DFT results

r2SCAN meta-GGA run on Zr3Pd5 [P4/mmm], +1.5% uniaxial strain along [110] finished: a-axis length = 3.485 angstrom, unit cell dimension c = 11.67 angstrom, volumetric mass density = 9.441 g/cm^3, nearest-neighbor distance averaged over all atoms = 2.786 angstrom, shortest center-to-vertex distance in the Pd coordination polyhedron = 2.749 angstrom, longest Pd–neighbour distance in the first coordination sphere = 2.975 angstrom
r2SCAN meta-GGA run on C11b Ti₂Pd, +1.5% strain applied along the [001] axis finished: near-Fermi-level density of states (DOS, window half-width ≈ 0.2 eV) = 0.615 states/eV per atom, average Fermi velocity = 4.370 10⁵ m/s, E(ε) − E(0) = 0.875 meV per atom, uniaxial stress (tension positive) = 1.085 GPa
MACE-MPA-0 (machine-learned potential) run on CdHg3STe3 [Amm2] (remark: without LO-TO splitting) finished: highest optical phonon frequency at Γ = 200 cm⁻¹
DFT (PBEsol) run on Rb2BaZn2S4 [P-1], P-1 order with 25% unlike pairs (remark: doubtful: it relaxed to a cell whose proportions differ from the given one's by over 8%) finished: ΔE relative to the C2/m configuration = 50.18 meV per atom
DFT-LDA run on ZrTa₃Si₃Ge [#6] (remark: doubtful: it includes the strain energy of another functional's geometry) finished: formation energy = -0.5 eV/atom
DFT (PBEsol) run on MgMoN₂ [#194], ε_biax = +3% in the (0001) plane finished: strain component in the direction normal to (0001) = -0.971 %
r2SCAN meta-GGA run on Al₂TeS [#123], at the lattice parameters of Hg₂TeS finished: nearest-neighbor distance averaged over all atoms = 2.918 angstrom, average nearest-neighbor distance at the 6-coordinate Al site = 2.923 angstrom
DFT (PBEsol) run on FeGa₂ [#123] (remark: not the ground state; doubtful) finished: formation energy = -0.2 eV/atom
DFT (PBEsol) run on YTi₃N₄ [#194] finished: minimum optical phonon frequency ω_min at the Γ point (imaginary modes negative) = 87.53 cm⁻¹
r2SCAN meta-GGA run on HfPt₆Al [#38] finished: volumetric mass density = 18.52 g/cm^3, nearest-neighbor distance averaged over all atoms = 2.762 angstrom, a-axis length = 7.889 angstrom, b = 5.596 angstrom, unit cell dimension c = 16.77 angstrom, average nearest-neighbor distance at the 12-coordinate Pt site = 2.794 angstrom
DD-r2SCANH run on K₂TiBr₄I₂ [#12], at p = 3 GPa finished: calculated band-gap energy = 2.5 eV
DFT (PBEsol) run on K₂GeBr₃Cl₂I [#8] finished: volumetric mass density = 3.555 g/cm^3, nearest-neighbor distance averaged over all atoms = 2.634 angstrom, a-axis length = 10.04 angstrom, b = 10.90 angstrom, unit cell dimension c = 7.075 angstrom, β (conventional cell) = 134.8 degrees
rSCAN run on Sn₄AlC₂Se [#187] (remark: doubtful: it includes the strain energy of another functional's geometry) finished: formation energy = 0.7 eV/atom
RPA@r2SCAN run on VNb₃C₂N₂ [#156] finished: formation energy = -0.7 eV/atom
MS-B86bl run on CdCu8 [I4/mmm] finished: near-Fermi-level density of states (DOS, window half-width ≈ 0.2 eV) = 0.300 states/eV per atom
PET-OMAD-S+D3(BJ) (machine-learned potential) run on AuCuIn₂Se₂Te₂ [#5] (remark: without LO-TO splitting) finished: highest optical phonon frequency at Γ = 209 cm⁻¹
HSE06 hybrid DFT run on Sr₂Au₃Ag₄ [#69] finished: near-Fermi-level density of states (DOS, window half-width ≈ 0.2 eV) = 0.298 states/eV per atom
r2SCAN+SOC run on Sr2PtZn [R3m] finished: near-Fermi-level density of states (DOS, window half-width ≈ 0.2 eV) = 0.538 states/eV per atom
PET-OMat-S (machine-learned potential) run on CuNi2Sn [P4/mmm] finished: formation energy = -0.1 eV/atom
EAM (force field) run on Ni₂AgCu₅ [#25] finished: volume = 13 A^3/atom
BLYP run on double perovskite Cs₂NaYBr₆, ε_biax = +1.6% in the (001) plane finished: volume = 40 A^3/atom [measured: unstrained Cs2NaYBr6 (Fm-3m): volume 36.12 Å³/atom (diffraction)]
DFT-LDA run on Sc2Ru6B [Fm-3m] (remark: doubtful: it includes the strain energy of another functional's geometry) finished: formation energy = -0.2 eV/atom
MACE-MPA-0 (machine-learned potential) run on FeNi₈Ag₂ [#12] finished: minimum optical phonon frequency ω_min at the Γ point (imaginary modes negative) = 101.8 cm⁻¹
PET-OMat-S+D3(BJ) (machine-learned potential) run on Mg₂SiS₄ [#164], +2% strain applied along the [11-20] axis finished: volume = 20 A^3/atom